First-principles data

Q: What does BLYP give for tetragonal magnesium cadmium zinc oxide (Mg2CdZnO4) (space group P-4m2, #115) (uniaxially strained by -1% along [001])?
A: The volume is 13.6 Å^3/atom.

Q: What does r2SCAN meta-GGA give for monoclinic Cs5H4F (space group C2/m, #12)?
A: The volume is 31.0 Å^3/atom.

Q: What does DFT (PBEsol) give for tetragonal Cs4TeSe (space group P4/mmm, #123)?
A: The C33 is 21.18 GPa, the C44 is 4.09 GPa, the Hill-averaged Poisson ratio is 0.329, the longitudinal acoustic velocity (polycrystalline average) is 2.192 km s⁻¹, the aggregate shear-wave velocity VS is 1.107 km s⁻¹ and the θD from elastic constants is 98.93 K.

Task: estimate the GFN1-xTB (tight binding) result for Pb3CdTe4 (space group C2/m) (remark: without LO-TO splitting).
Answer: highest-frequency Γ mode without LO–TO splitting 150 cm-1

Task: estimate the DFT (PBEsol) result for Y2Tl2TeS3 (space group Cm).
Answer: volume 26.9 Å^3/atom

Q: What does LAK give for trigonal In2Al2AsBi3 (space group P3m1, #156)?
A: The formation energy is -0.09 eV/atom.

Task: estimate the WC result for IrPt3 (space group P4/mmm).
Answer: mean Fermi speed 3.421 10⁵ m/s

Task: estimate the r2SCAN meta-GGA result for monoclinic yttrium scandium gold oxide (YScAu2O6) (space group P2/m, #10).
Answer: average electron effective mass 3.09 mₑ

Task: estimate the PET-MAD-S 1.6 (machine-learned potential) result for trigonal In4NAs2Bi (space group P3m1, #156).
Answer: compression modulus 56 GPa

Q: What does DFT (PBEsol) give for orthorhombic magnesium aluminum oxide (MgAl2O4) (space group Cmcm, #63) (remark: without LO-TO splitting)?
A: The highest-frequency Γ mode without LO–TO splitting is 786 cm-1.
Experiment gives MgAl2O4 (cubic spinel, Fd-3m) a highest zone-centre phonon of 768 cm⁻¹ (single crystal, confocal Raman).

Task: estimate the r2SCAN meta-GGA result for layered hexagonal MgMoN2 (under 12 GPa).
Answer: compression modulus 317 GPa

Task: estimate the DFT (PBEsol) result for triclinic ZnCdSi2P3As (space group P1, #1).
Answer: formation energy -0.22 eV/atom

Q: What does PET-MAD-S 1.6 (machine-learned potential) give for cubic radium yttrium molybdenum oxide (Ra2YMoO6) (space group Fm-3m, #225)?
A: The volume is 15.4 Å^3/atom.

Q: What does DFT-LDA give for rhombohedral Co-Al compound CoAl4 (space group R-3m, #166)?
A: The net spin moment is 0.08 μB per atom.

Task: estimate the HSE06 hybrid DFT result for SrCoSi (space group P4/nmm).
Answer: lowest zone-centre optic mode frequency (negative when imaginary) 93.43 cm-1

Task: estimate the HSE06 hybrid DFT result for ScPt7 (space group Fm-3m) (remark: without LO-TO splitting).
Answer: highest-frequency Γ mode without LO–TO splitting 218 cm-1

Q: What does HSE06 hybrid DFT give for fergusonite LuNbO4 (space group C2/c)?
A: The lattice parameter a is 6.984 Å, the lattice parameter b is 10.86 Å, the c is 5.040 Å, the crystallographic density Dx is 7.729 g cm⁻³, the average nearest-neighbour interatomic distance is 1.937 Å and the lattice angle β of the conventional cell is 131.7 degrees.
In the lab, LuNbO4 (C2/c) shows a = 6.981, b = 10.827, c = 5.041 Å (single crystal, single-crystal X-ray diffraction, on the paper's own axes).

Q: What does HSE06+D3(BJ) give for trigonal Ti3Se4Te2 (space group P3m1, #156) (at the lattice parameters of Hf3Se4Te2)?
A: The theoretical band gap is 0.00 eV.

Task: estimate the GW (G0W0 from r2SCAN) result for rhombohedral beryllium mercury zinc telluride (BeHg2ZnTe4) (space group R3m, #160) ((10-10) biaxial strain, ε = +2.4%).
Answer: theoretical minimum direct band gap 0.487 eV

Task: estimate the r2SCAN meta-GGA result for tetragonal magnesium indium aluminum telluride (MgInAlTe4) (space group I-4, #82).
Answer: volume 34.8 Å^3/atom

Q: What does DFT-LDA give for rhombohedral ZrSHCl (space group R3m, #160) (uniaxially strained by -1.2% along [1-100])?
A: The theoretical minimum direct band gap is 2.130 eV.

Q: What does DFT (PBEsol) give for tetragonal Zr-Ti-Ni compound Zr2TiNi (space group P4/mmm, #123)?
A: The density of states N(E) averaged over approximately EF ± 0.2 eV is 0.996 states/eV per atom, the mean Fermi speed is 2.834 10⁵ m/s, the GH is 43.03 GPa, the Young's modulus (Voigt–Reuss–Hill average) is 115.8 GPa, the C11 is 199.1 GPa and the C12 is 77.51 GPa.

Q: What does HSE06 hybrid DFT give for hexagonal Ca3BSbO3 (space group P63/mmc, #194)?
A: The theoretical minimum direct band gap is 3.223 eV.

Q: What does MACE-MPA-0 (machine-learned potential) give for orthorhombic Hf-Mn-Ni-Ir compound Hf6Mn3Ni2Ir (space group Immm, #71)?
A: The aggregate shear-wave velocity VS is 2.157 km s⁻¹ and the θD from elastic constants is 284.3 K.